r2SCAN run on monoclinic Sr2PtCuAl4 intermetallic (Pm, #6) finished: density of states within about 0.4 eV of the Fermi level = 0.411 states/eV per atom
HSE06 run on monoclinic Rb2Te5 (rubidium telluride) (C2/m, #12), (001)-oriented surface, 5.1-Å-thick slab finished: surface energy = 0.13 J/m2
HSE06 run on Ag2SiS3 (Cmc21), (100) surface, 17.1 Å film finished: calculated smallest direct gap = 2.789 eV
r2SCAN run on wolframite nickel(II) tungstate, point defect Li(Ni), 1-in-4 replacement (remark: not the ground state; doubtful: two programs disagree under PBEsol) finished: substitution energy = -0.64 eV
HSE06 run on rhombohedral Ge5SSe3Te (R3m, #160), (11-20)-oriented surface, 7.9-Å-thick slab finished: ionization energy = 5.17 eV
r2SCAN run on HfPdSi (P-62m) finished: volume = 16.1 Å³/atom; vs experiment: HfPdSi (Pnma): volume 16.05 Å³/atom (diffraction)
r2SCAN run on SnS2 (I41/amd), Ir substituting for Sn, 1 in 8 finished: calculated widest gap near the Fermi level = 1.179 eV, calculated gap between filled and empty levels = 0.020 eV; vs experiment: undoped SnS2 (P-3m1): optical gap 2.29 eV (300 K, piezoreflectance)
PET-OMat-S (machine-learned potential) run on rhombohedral InGa3ScAlN6 (R3, #146) finished: energy of formation = -0.73 eV/atom
PBEsol run on rhombohedral Ba2LaTaO6 (barium lanthanum tantalum oxide) (R-3, #148), point defect Bi(Ba), 1-in-6 replacement finished: substitution energy = 5.69 eV
MACE-MPA-0 (machine-learned potential) run on triclinic Co4Sb4TeS3 (P1, #1) finished: transverse speed of sound in a polycrystal = 2.844 km/s, elastic Debye temperature = 359.9 K
HISS run on hexagonal Nb3Te4 (niobium telluride) (P63/m, #176), point defect In(Nb), 1-in-18 replacement finished: density of states within about 0.4 eV of the Fermi level = 0.212 states/eV per atom
PET-OMat-S (machine-learned potential) run on rhombohedral Zr6RuIn intermetallic (R-3, #148), point defect V(Ru)^×, 32-atom supercell, referenced to the pure elements finished: defect formation energy = 2.54 eV
HSE06 run on tetragonal WPtNi2 intermetallic (I-4m2, #119), (100)-oriented surface, 3.6-Å-thick slab finished: work function = 5.16 eV
MACE-MPA-0 (machine-learned potential) run on monoclinic silver metaborate (C2/c, #15) finished: lowest optical phonon at the zone centre (negative if imaginary) = 76.54 cm⁻¹
r2SCAN run on Rb2NaMnF6 (rubidium sodium manganese fluoride), thin film exposing the (100) face, about 12 Å thick, with chlorine in place of the outermost fluorine finished: largest spin moment on one atom = 3.579 μB
r2SCAN run on rhombohedral RhNiSi4 (rhodium nickel silicide) (R-3m, #166), (11-20)-oriented surface, 3.9-Å-thick slab finished: surface energy = 1.37 J/m2
PBEsol run on tetragonal Ti4RuCoCu2 intermetallic (P4mm, #99), point defect Ti(Ru)^×, 32-atom simulation cell finished: density of states within about 0.4 eV of the Fermi level = 0.921 states/eV per atom, net spin moment of the cell = 0.000 μB, largest spin moment on one atom = 0.000 μB
PBEsol run on tetragonal Fe2NiB2 (iron nickel boride) (P4/mbm, #127), point defect Li(Ni), 1-in-8 replacement finished: lattice constant a = 5.321 Å, lattice constant c = 2.894 Å, mean distance from the doped site to its 4 nearest neighbours = 2.157 Å, change in volume per atom = -0.607 %
MS0 run on monoclinic TiWO3 (titanium tungsten oxide) (C2/m, #12), (001)-oriented surface, 13.3-Å-thick slab finished: work function = 2.84 eV
MS1 run on La2AuP2O (C2/m), (110) surface, 11.9 Å film finished: electron affinity = 2.30 eV
WC run on monoclinic La2Ni3Si2 (lanthanum nickel silicide) (C2/m, #12), (001)-oriented surface, 5.9-Å-thick slab finished: work function = 2.96 eV
PBEsol run on Hf3C2O (C2/m), (100) surface, 4.9 Å film finished: density of states within about 0.2 eV of the Fermi level = 0.434 states/eV per atom
vdW-DF-cx run on hexagonal KHBr2 (P63/mmc, #194), (11-20)-oriented surface, 12.8-Å-thick slab finished: electron affinity = 1.34 eV
SG4 run on monoclinic La3PtCu intermetallic (C2/m, #12) finished: calculated band gap = 0.00 eV
PBEsol+D3 run on cubic Sb4SiS8 (F-43m, #216) finished: hole mass (harmonic mean over directions) = 0.600 m_e
TM run on HfTaS3Se (Pm), sheet, 2 layers finished: density of states within about 0.2 eV of the Fermi level = 0.384 states/eV per atom
vdW-DF run on orthorhombic YAsSe (Pnma, #62), (010)-oriented surface, 3.9-Å-thick slab finished: ionization energy = 5.11 eV
HSE06 run on orthorhombic Nb2CuSi2 (niobium copper silicide) (Immm, #71), (100)-oriented surface, 12.8-Å-thick slab (remark: doubtful: it includes the strain energy of another functional's geometry) finished: surface energy = 2.49 J/m2
r²SCAN+rVV10 run on rocksalt scandium monoselenide (Fm-3m, #225), point defect Rh(Sc), 1-in-16 replacement finished: density of states within about 0.4 eV of the Fermi level = 0.568 states/eV per atom
r2SCAN run on Ba2AuP, (110) film, about 8 Å thick (on the ordered crystal's own axes), with As for the outermost P finished: ionization energy = 3.03 eV
HSE06 run on TaMo (C2/m), (010) surface, 6.8 Å film (remark: doubtful: it includes the strain energy of another functional's geometry) finished: surface energy = 3.14 J/m2
r2SCAN run on monoclinic Pb4Sn4S4Te3Se (Cm, #8) (remark: doubtful: the cells may differ in a second way, such as a distortion that only some of them made, so their differences needn't come from the stated change) finished: density = 6.671 g/cm³, mean distance to the nearest neighbour = 2.857 Å, mean distance from Se to its 6 nearest neighbours = 3.102 Å, mean distance from Te to its 6 nearest neighbours = 3.213 Å